First-principles data

Compound  Space group  Case  observed  Functional  Volume [Å³ per atom]
Ta5Ni4Si4  I4/m  -  -  GGA-PBE  14.0
1T-CrS2  -  uniaxial strain ∥ [1-100]: -2.4%  -  rev-vdW-DF2  16.6
RhCo  P63/mmc  -  -  GGA-PBEsol  12.3
RbZr2PCl6  P4/mmm  -  -  PET-OMat-S (machine-learned potential)  27.2
TiCr2Ta3C6  P3  -  -  GGA-PBE  11.1
InSb  -  +3% (001) biaxial strain  unstrained InSb (F-43m): volume 33.85 Å³/atom (diffraction)  GGA-PBEsol  35.1
Ba2SrTi3O9  Cmm2  -1.2% (010) biaxial strain  -  PET-OMat-S (machine-learned potential)  12.9
Ga4Te2SeS  P3m1  P3m1 chemical order, 0% hetero-pairs  -  PBE+D3(BJ)  26.3
NbSn3O8  R-3m  P = 2.5 GPa  -  GGA-PBEsol  10.8
Ti4SiAl3  Cmmm  -  -  r²SCAN  15.5
PbCo2CO  Fmmm  -  -  GGA-PBE  15.5
WMoN2  Imm2  uniaxial strain ∥ [010]: +0.5%  -  MACE-MPA-0 (machine-learned potential)  10.0